## C15 CaAl2 in Fd-3m
r2SCAN results
compression modulus: 60 GPa
measured: bulk modulus = 47 GPa

## CoNiSn8 in C222
SevenNet-l3i5 (machine-learned potential) results
compression modulus: 59 GPa

## PtTa4C4Sn in P3m1
MACE-MPA-0 (machine-learned potential) results
compression modulus: 124 GPa

## rutile SnO2 in P42/mnm
r²SCAN+D3(BJ)-ATM results
compression modulus: 211 GPa
measured: bulk modulus = 205 GPa

## TaWCrC in P-6m2
MACE-MPA-0 (machine-learned potential) results
compression modulus: 211 GPa

## YScGa2N4 in R-3m
PET-MAD-S 1.6 (machine-learned potential) results
compression modulus: 203 GPa

## rhombohedral antimony selenide in R-3m
PBE+D3(BJ) results
compression modulus: 42 GPa
measured: Sb2Se3 (Pnma): bulk modulus = 30 GPa (powder, pressure-volume equation of state)

## TaVCo2 in P4/mmm
PET-OMat-S (machine-learned potential) results
compression modulus: 190 GPa

## BaBe3O4 in P-62c
PBE results
compression modulus: 132 GPa

## Sr3Ni2O5 in Immm
rigid-ion Morse (force field) results
remark: doubtful: it relaxed to a cell whose proportions differ from the given one's by over 8%
compression modulus: 89 GPa

## AsSb3Se2Te4 in R3m
PET-OMat-S+D3(BJ) (machine-learned potential) results
compression modulus: 35 GPa

## ScYN2 in P4/mmm, constrained to the ScInN2 lattice
PBE results
compression modulus: 231 GPa

## BaNbMnSb2 in I-4m2
SevenNet-0 (machine-learned potential) results
compression modulus: 52 GPa

## ordered Si0.5Ge0.5 in P6_3/mmc
GFN1-xTB (tight binding) results
compression modulus: 105 GPa

## Sr2CaGa3Si3H3 in R3
PET-OMat-S+D3(BJ) (machine-learned potential) results
compression modulus: 57 GPa

## FeBiCl in Pmn2_1
SevenNet-0 (machine-learned potential) results
remark: doubtful: it relaxed to a cell whose proportions differ from the given one's by over 8%
compression modulus: 24 GPa

## PtPdAuCd in P2/m
PET-OMat-S (machine-learned potential) results
compression modulus: 144 GPa

## Sn2Pb3Si3 in P3m1
SevenNet-l3i5 (machine-learned potential) results
compression modulus: 41 GPa

## C11b Zr2Pd
optB88-vdW results
compression modulus: 128 GPa

## CoIrSi4 in P4/mmm
MACE-MPA-0 (machine-learned potential) results
compression modulus: 165 GPa

## LiTiAg2 in Fm-3m
PET-OMAD-S (machine-learned potential) results
compression modulus: 87 GPa

## Fe2Co2PtNi in P4mm
EAM (force field) results
compression modulus: 204 GPa

## PbGe3 in P3m1
PET-OMat-S (machine-learned potential) results
compression modulus: 44 GPa

## Fe2Co3Ni3 in P-4m2
PET-OMat-S (machine-learned potential) results
compression modulus: 175 GPa

## ordered Sn0.5Si0.5O2 in P2_1
rigid-ion Morse (force field) results
remark: doubtful: it relaxed to a cell whose proportions differ from the given one's by over 8%
compression modulus: 23 GPa

## cadmium metaarsenate (CdAs2O6) in P-31m
vdW-DF results
compression modulus: 120 GPa

## CaTaO3 in Pm-3m
MACE-MPA-0 (machine-learned potential) results
compression modulus: 194 GPa

## CdZn5STe5 in P3m1
PBEsol results
compression modulus: 50 GPa

## InGaAlAs3 in P3m1
PET-MAD-S 1.6 (machine-learned potential) results
compression modulus: 62 GPa

## zinc-blende gallium phosphide in F-43m
PBE results
compression modulus: 79 GPa
measured: bulk modulus = 89.3 GPa

## ordered Hf0.25Zr0.75 in Pmmm
PET-OMat-S (machine-learned potential) results
compression modulus: 86 GPa

## Cu in Fm-3m
PBEsol results
compression modulus: 160 GPa
measured: bulk modulus = 140 GPa (fcc)